| Formula | Space group | Case | lab value | Functional | Remark | Result |
|---|---|---|---|---|---|---|
| lithium hafnate | C2/c, #15 | - | - | PBE | - | volume 10.3 Å³ per atom |
| MnFe2Al | I4/mmm | - | - | HSE06 | - | maximum spin magnetic moment on a single atom 3.198 μ_B |
| Ta2WMo2 | I4mm, #107 | -1.5% equibiaxial strain in (001) | - | PBEsol | - | density of states within about 0.2 eV of the Fermi energy 0.492 states/eV per atom; energy difference ΔE with respect to the unstrained lattice 12.04 meV/atom; mean in-plane stress (negative in compression) -7.519 GPa |
| 24R-SiC | R3m | - | SiC (α, wurtzite, P63mc): electron mass = 0.6 m_e | vdW-DF | - | electron band mass 0.48 mₑ |
| GeTe | F-43m | - | - | rev-vdW-DF2 | - | ΔE relative to the B1 phase 322.4 meV/atom |
| V3GeS4O | P-6m2, #187 | - | - | SCAN | - | magnetic moment 0.98 Bohr magnetons per atom |
| Cd2ZnS2Se | Imm2, #44 | -0.8% equibiaxial strain in (010) | - | PBE | doubtful | static relative permittivity 10.6 |
| BaSi6N8 | Imm2 | -1% biaxial strain in the (100) plane | - | PBE | - | electron band mass 1.12 mₑ |
| Ti2TaWN4 | P3m1, #156 | +1.5% equibiaxial strain in (0001) | - | MACE-MPA-0 (machine-learned potential) | - | volume 10.3 Å³ per atom |
| niobium diselenide | - | atomically thin sheet, +0.5% equibiaxial in-plane strain | - | PET-MAD-S 1.6 (machine-learned potential) | without LO-TO splitting | top zone-centre optical mode 276 1/cm |
| ordered Zr0.5Ti0.5Si | Pmmm, #47 | - | - | PBEsol | - | shear modulus (VRH average) 50.90 GPa; polycrystalline Young's modulus (Hill) 135.5 GPa; Hill-averaged Poisson ratio 0.331; polycrystalline longitudinal sound velocity 6.274 km/s; shear sound speed (polycrystalline) 3.151 km/s; θ_D from the mean sound velocity 419.2 K |
| PtInGa | F-43m | - | - | r2SCAN | - | ΔH_f -0.56 eV/atom |
| Sn3C2Ge | I-4m2 | - | - | PET-MAD-S 1.6 (machine-learned potential) | - | minimum optical phonon frequency ω_min at the Γ point (imaginary modes negative) 70.78 1/cm |
| LaB2O4Cl | P-1, #2 | external pressure of 8 GPa | - | HSE06@PBE | - | calculated direct gap E_g,dir 7.923 eV |
| α-cesium lead bromide | - | +3% axial strain in the [110] direction | - | GW (G0W0@PBE) | - | calculated direct gap E_g,dir 2.306 eV |
| ordered W0.75Mo0.25SeTe | Pm, #6 | -2.4% axial strain in the [100] direction | - | LDA | doubtful | electron band mass 0.46 mₑ |
| rock-salt AgCl | Fm-3m | started as rocksalt | formation enthalpy = -30.4 kcal/mol (298 K) | r2SCAN | - | ΔH_f -0.64 eV/atom |
| ordered In0.5GaAl0.5O3 | R3, #146 | - | - | WC | - | electron band mass 0.23 mₑ |
| wurtzite AlSb | P63mc | -2% biaxial strain in the (10-10) plane | unstrained AlSb (F-43m): volume = 28.86 Å³/atom (diffraction) | PET-OMat-S (machine-learned potential) | - | volume 29.4 Å³ per atom |
| W2CuAl5 | P4/mmm, #123 | +0.8% equibiaxial strain in (110) | - | PBE | - | calculated electronic band gap 0.00 eV |
| InNbO2S2 | Cmmm, #65 | - | - | AM05 | doubtful: it includes the strain energy of another functional's geometry | ΔH_f -1.28 eV/atom |
| CsNaNiF4 | I4mm | - | - | vdW-DF-cx | - | calculated electronic band gap 0.50 eV |
| W3MoS2Se6 | P3m1 | - | - | rev-vdW-DF2 | - | ΔH_f -0.67 eV/atom |
| hexagonal boron nitride | - | (0001)-plane biaxial strain: +3%, cell clamped out of plane | - | SCAN | - | electron band mass 0.52 mₑ |
| SrMgZnN2 | P2/c, #13 | - | - | PBEsol | - | calculated electronic band gap 1.01 eV |
| CoN | F-43m | -3.6% uniaxial strain along [111] | - | r2SCAN | - | volume 9.3 Å³ per atom |
| TiSi2C3 | P3m1, #156 | - | - | PET-OMat-S (machine-learned potential) | - | minimum optical phonon frequency ω_min at the Γ point (imaginary modes negative) 67.42 1/cm |
| NbSF2 | P4/mmm | - | - | revPBE | - | elastic modulus C13 21.30 GPa; elastic modulus C33 320.8 GPa; elastic modulus C44 27.39 GPa; Hill-averaged Poisson ratio 0.308; polycrystalline longitudinal sound velocity 6.880 km/s; shear sound speed (polycrystalline) 3.623 km/s |
| ordered Hf0.5Zr0.5O2 | P-4m2, #115 | -0.75% equibiaxial strain in (001) | - | PBE | - | lattice strain perpendicular to the (001) planes 0.331 % |
| InAlO3 | R3c, #161 | -2% equibiaxial strain in (0001) | - | PBE | - | lattice strain perpendicular to the (0001) planes 1.404 % |
| MnFe2Ni9 | P4/mmm, #123 | -1% equibiaxial strain in (001) | - | MEAM (force field) | - | energy difference ΔE with respect to the unstrained lattice 1.899 meV/atom; mean in-plane stress (negative in compression) -2.745 GPa |
| FeAlO3 | R32 | - | - | LDA | - | maximum spin magnetic moment on a single atom 3.837 μ_B |